DFT results

With DFT-r2SCAN, we obtain for InAuPd3(100) (Cmcm) (6.9-Å-thick slab) a mean nearest-neighbour distance of 2.744 Å, a slab thickness between the outermost nuclei of 4.698 Å and a minimum interatomic distance of 2.687 Å. Calculations on Au (Im-3m) with MACE-MPA-0 (machine-learned potential) yield a volume of 18.2 Å³/atom. Experiment gives Au (Fm-3m) a volume of 16.88 Å³/atom (293 K, diffraction). With HSE12s, we obtain for RhIrTi4 (P4/mmm) a mean density of states in a window of roughly ±0.4 eV centred on E_F of 0.359 states/eV per atom. With DFT-PBEsol, we obtain for Pt-site Zn (Zn_Pt) (7-fold site) in Sn5Pt5Nb4 (P1) (site fraction 1/10) (remark: doubtful: the moment doesn't fit the electron count, so bands are partly filled on this k-mesh) a net magnetic moment of the simulation cell (spin only) of 0.744 Bohr magnetons and a highest spin magnetic moment among all atomic sites of 0.169 Bohr magnetons. Calculations on a 2D sheet of InAsS3 with SCAN yield an E_vac − E_CBM of 4.81 eV. With DFT-PBEsol, we obtain for Ti-site Nb (Nb_Ti) in Mn4MoTi (F-43m) (site fraction 1/4) a mean density of states in a window of roughly ±0.4 eV centred on E_F of 1.425 states/eV per atom. With DFT-HSE06, we obtain for the (11-20) surface of Zr4InGeN2 (P-6m2) (8.1 Å film) (remark: doubtful: it includes the strain energy of another functional's geometry) an E_surf of 1.72 J/m2. Calculations on Cd substituting for Al (6-fold site) in Y3Ag2Al7 (C2/m) (1 in 21) with DFT-HSE06 (remark: doubtful: it includes the strain energy of another functional's geometry) yield a ΔE_sub of 0.68 eV. Calculations on Sc2SbTe(11-20) (R-3m) (4.1-Å-thick slab) with DFT-HSE06 yield a calculated energy band gap of 0.00 eV. With DFT-HSE06, we obtain for B1 InAs(001) (11.3-Å-thick slab) a calculated energy band gap of 0.00 eV. In the lab, bulk InAs (F-43m) shows a band gap of 0.35 eV (bulk). Calculations on Cl substituting for O in PuO2 (Fm-3m) (1 in 16) with DFT-r2SCAN yield a net magnetic moment of the simulation cell (spin only) of 33 Bohr magnetons and a highest spin magnetic moment among all atomic sites of 4.324 Bohr magnetons. Calculations on CdInPSe (R3m) with MACE-MPA-0 (machine-learned potential) yield a formation enthalpy of -0.41 eV/atom. With PET-MAD-S 1.6 (machine-learned potential), we obtain for a neutral Ir-on-Al antisite (Ir_Al) in AlIrTa (P-62m) (27 atoms per supercell, pure elements as reference) a formation energy E_f of -0.20 eV. With DFT-HSE06, we obtain for Na-site Mg (Mg_Na) in Cu2NaK3As2 (Pm) (site fraction 1/4) (remark: doubtful) a ΔE_sub of 1.19 eV. Calculations on Ga4Al2Te3S3 (Cm) with HSE12s yield a calculated energy band gap of 2.36 eV. Calculations on Zr-site Ir (Ir_Zr) in ZrS (P4/nmm) (site fraction 1/16) with rMS-RPBEl (remark: doubtful: the cells may differ in a second way, such as a distortion that only some of them made, so their differences needn't come from the stated change) yield a mean density of states in a window of roughly ±0.4 eV centred on E_F of 0.498 states/eV per atom.